Computed values

r2SCAN run on Sn2Ni6Si in P-62m finished: B0 = 156 GPa
r2SCAN run on ScNaTe2 in R-3m finished: atomic volume = 28.9 Å3/atom
r2SCAN run on KTlGa2S4 in C2/c, (001) surface finished: specific surface energy = 0.20 J m-2
HSE06+D3 run on cinnabar-type HgSe in P3221 finished: ΔEf = -0.28 eV/atom; vs measured: HgSe (α, F-43m): formation enthalpy = -58 kJ/mol (298 K, average of high-temperature measurements, third law vapour pressure)
PBEsol run on Sc6Tl2Sb3Te6 in P-31m finished: atomic volume = 29.1 Å3/atom
HSE06 run on Rb2CsBr2Cl in I4/mmm finished: computed energy gap = 5.62 eV
r2SCAN run on WMg3N4 in Pnma finished: ρ_calc = 4.94 g/cm³, formation energy ΔEcp relative to the most competing phases = 24 meV/atom, cohesive energy = 5.08 eV/atom
r2SCAN+rVV10 run on ThSr4CO4 in I4/mmm finished: ρ_calc = 6.24 g/cm³, cohesive energy = 5.79 eV/atom, density of states at the Fermi level = 0.145 per eV per atom
r2SCAN run on PtPd2B in Pnma, slab: large finished: r²SCAN adsorption energy of H = -0.33 eV
HSE06 run on GaSnTaO6 in P42nm finished: atomic volume = 11.2 Å3/atom
r2SCAN+rVV10 run on SrO2 in I4/mmm finished: atomic volume = 13.7 Å3/atom; vs measured: volume = 13.76 Å³/atom (diffraction)
r2SCAN+rVV10 run on AgBa2Li2AsTe2 in P3m1 finished: computed smallest valence-to-conduction band separation at the same k-point = 0.82 eV
r2SCAN+rVV10 run on Si9Se2 in P-4m2 finished: atomic volume = 21.6 Å3/atom
r2SCAN run on Ta4SiS2(110) surface in I4/mcm finished: E_vac − EF = 4.15 eV
r2SCAN run on MgCd3O4 in Pmn21 finished: net magnetic moment μ = 0.00 Bohr magnetons per atom
r2SCAN run on ZnCu3Ni9V3 in P21/m finished: ρ_calc = 8.76 g/cm³, formation energy ΔEcp relative to the most competing phases = 23 meV/atom, cohesive energy = 4.48 eV/atom, density of states at the Fermi level = 0.57 per eV per atom
r2SCAN+rVV10 run on SiHSeF in Pm finished: self-trapping energy EST of a hole = 0.26 eV, hole polaron level above the VBM = 0.83 eV
r2SCAN run on ThCr2Si2-type LaCo2P2 in I4/mmm finished: ρ_calc = 6.64 g/cm³, formation energy ΔEcp relative to the most competing phases = -8 meV/atom, cohesive energy = 5.04 eV/atom, density of states at the Fermi level = 0.49 per eV per atom
r2SCAN run on Cu2AgO4(11-1) surface in P21/c finished: specific surface energy = 0.86 J m-2
r2SCAN run on Mg3Er4Si2 in Cmmm finished: atomic volume = 23.9 Å3/atom
r2SCAN run on La3Ru4Ge4 in I4/mmm, (001) surface finished: specific surface energy = 0.42 J m-2
r2SCAN run on Ga2ZnSiAs4 in P-42m finished: atomic volume = 22.1 Å3/atom
r2SCAN+U run on Mo2W4Y5O26 in P-1 finished: atomic volume = 14.4 Å3/atom
r2SCAN run on ZnCu2SiTe4 in Pc finished: ΔEf = -0.23 eV/atom